Calculated properties

Q: What does PBE+D3(BJ) give for KRb₃Cs₂Br₆ (space group Cmmm, #65)?
A: The ΔE$_f$ is -1.96 eV atom⁻¹.

Task: estimate the PBE result for S substituting for Se in a sheet of Al2TeSe (1 in 12).
Answer: length of lattice vector a 3.941 Å, vertical height h between the lowest and highest atoms 5.095 Å, average distance from the impurity site to the 3 nearest atoms 2.395 Å and change in the in-plane area per atom -0.410 %

Q: What does PBE give for the (10$\bar{1}$1) surface plane of hcp Rh (space group No. 194) (film 4.2 angstroms in thickness)?
A: The mean NN distance is 2.588 Å, the slab thickness between the outermost nuclei is 2.264 Å and the shortest interatomic distance is 2.516 Å.

Q: What does PBEsol give for the (11-20) surface of hexagonal CsMgCl3 (space group P63/mmc) (14.9 Å film)?
A: The ionisation energy is 6.52 eV.

Q: What does PBE give for Eu$_3$BaO$_4$ (space group No. 221)?
A: The bulk modulus B$_0$ is 86 GPa.

Q: What does WC give for a nanosheet of PtMnSe$_2$S$_2$?
A: The net magnetic moment μ is 0.50 μ_B/atom.

Task: estimate the r2SCAN+SOC result for W substituting for Mo in Ti2MoSi6 (space group C222) (1 in 4) (remark: doubtful: it includes the strain energy of another functional's geometry).
Answer: substitution energy E$_{sub}$ 0.47 eV

Task: estimate the LDA result for the (11$\bar{2}$0) surface plane of HgCdSTe (space group No. 160) (film 6.6 angstroms in thickness).
Answer: ionisation energy 5.43 eV

Task: estimate the SCAN result for the neutral C self-interstitial in SnSi$_4$C$_5$ (space group No. 156) (30-atom simulation cell).
Answer: net spin magnetisation per cell 2 Bohr magnetons and maximum atom-resolved spin moment 0.388 Bohr magnetons

Task: estimate the HSE06 result for vanadium replacing Ge in TiSrGeO$_5$ (space group No. 14) (1 in every 4 substituted).
Answer: theoretical maximum gap around the Fermi energy 2.534 eV, theoretical HOMO-LUMO gap 1.802 eV, net spin magnetisation per cell 1 Bohr magnetons and maximum atom-resolved spin moment 0.683 Bohr magnetons

Task: estimate the r2SCAN+D3(BJ) result for a nanosheet of InBr$_3$ (space group No. 12) (1-layer).
Answer: electron affinity (EA) 4.06 eV

Task: estimate the PBEsol result for Zr replacing Ti in Al$_6$MoTi (space group No. 123) (biaxial ε$_∥$ = -1.2% on (001), doping level 1/4).
Answer: length of lattice vector a 3.745 Å, c 8.526 Å, average distance from the impurity site to the 12 nearest atoms 2.804 Å and volume change per atom 0.792 %

Task: estimate the HSE06@PBE result for the (010) surface of CsRbSiBrI5 (space group Imm2) (11.9 Å film).
Answer: theoretical lowest direct band-gap energy E$_{dir}$ 1.127 eV

Task: estimate the r2SCAN result for Y₄SeSTe₄(100) surface (space group Imm2, no. 44) (slab thickness = 6.7 Å).
Answer: theoretical lowest direct band-gap energy E$_{dir}$ 0.322 eV

Q: What does PBEsol give for the (0 0 1) surface plane of CrB-type ScSi (film 5.5 angstroms in thickness)?
A: The density of states within about 0.2 eV of the Fermi energy is 1.056 states/eV per atom.

Q: What does PBE+D3(BJ) give for the (10$\bar{1}$0) surface plane of BiIn (space group No. 194) (film 3.6 angstroms in thickness) (remark: doubtful: it includes the strain energy of another functional's geometry)?
A: The γ$_{surf}$ is 0.55 J/m2.

Task: estimate the WC result for the (11-20) surface of MnZnO2 (space group P-6m2) (5.3 Å film) (remark: not the ground state).
Answer: density of states within about 0.2 eV of the Fermi energy 0.173 states/eV per atom, spin polarization near the Fermi level 68.40 % and maximum atom-resolved spin moment 4.565 Bohr magnetons

Q: What does r2SCAN give for V$_2$LiO$_5$ (space group No. 62)?
A: The length of lattice vector a is 7.613 Å, the unit-cell parameter b is 6.559 Å and the c is 7.498 Å.
In experiments on V2LiO5 (Pnma), a = 9.702, b = 3.607, c = 10.664 Å (diffraction, on the paper's own axes).

Q: What does PBE+D3(BJ) give for a nanosheet of tetradymite-type Sb$_2$SeTe$_2$ (N = 3 layers)?
A: The theoretical band gap is 0.25 eV.
As measured, bulk Sb2SeTe2 (R-3m) has a band gap of 0.34 eV (296 K, optical transmission).

Task: estimate the HSE06@PBE result for a sheet of Hf3ZrS4Se4 (space group P3m1) (2 layers) (remark: doubtful).
Answer: electron affinity (EA) 4.71 eV

Q: What does r2SCAN give for the (100) surface of ZrTiSi2 (space group P21/m) (5.1 Å film)?
A: The γ$_{surf}$ is 1.87 J/m2.

Task: estimate the rev-vdW-DF2 result for wurtzite ZnTe (space group P63mc) (remark: doubtful: it includes the strain energy of another functional's geometry).
Answer: ΔE$_f$ -0.41 eV atom⁻¹
As measured, ZnTe (F-43m) has a formation enthalpy of -119 kJ/mol (at 298 K).

Task: estimate the HSE06 result for a nanosheet of B$_4$P$_3$N.
Answer: ionisation energy 5.65 eV

Q: What does PET-OMAD-S (machine-learned potential) give for Si substituting for Ga in LiAg2Ga (space group Fm-3m) (1 in 8)?
A: The substitution energy E$_{sub}$ is 0.34 eV.